| crystal | symmetry | system | experimental value | functional | remark | result |
|---|---|---|---|---|---|---|
| TaW$_2$Mo$_2$ | R$\bar{3}$m | (0001)-oriented surface, 9.1 Å thick layer | - | OFR2 | - | workfunction 4.04 eV |
| BP | Fmm2 | - | BP (F-43m): volume 11.68 Å³/atom (diffraction) | GFN1-xTB (tight binding) | - | V/N 16.0 Å^3/atom |
| BaPd$_2$Al$_3$ | P6/mmm | point defect Ni$_\text{Pd}$, substitution level 1/12 | - | SCAN+rVV10 | doubtful: it includes the strain energy of another functional's geometry | ΔE$_{sub}$ 1.07 eV |
| D022 TaAl$_3$ | I4/mmm | point defect Re$_\text{Al}$ (site 1 of 2), substitution level 1/27 | - | vdW-DF3-opt1 | doubtful: it includes the strain energy of another functional's geometry | ΔE$_{sub}$ 1.61 eV |
| SrAcFeO$_4$ | I4mm | neutral point defect Vac$_\text{Fe}$, 35-site supercell | - | HSE06 | - | total spin moment m$_s$ of the cell 17 μB; maximum atom-resolved spin moment 3.570 μB |
| TiSi$_2$C$_3$ | Imm2 | - | - | GLLB-SC | doubtful | harmonic mean of the directional hole effective masses 1.003 mₑ |
| BaMgGa | P4/nmm | point defect In$_\text{Mg}$, substitution level 1/8 | - | r2SCAN | - | lattice parameter a 4.753 Å; unit cell dimension c 8.097 Å; ⟨d⟩ from the doped site to its 4 NNs 2.887 Å; relative change in mean atomic volume -0.179 % |
| IrCoNiAl$_3$ | Amm2 | (010)-oriented surface, 4.1 Å thick layer | - | HSE06 | - | density of states N(E) averaged over approximately E$_F$ ± 0.2 eV 0.264 states/eV per atom; spin polarization around the Fermi energy 15.03 %; maximum atom-resolved spin moment 1.805 μB |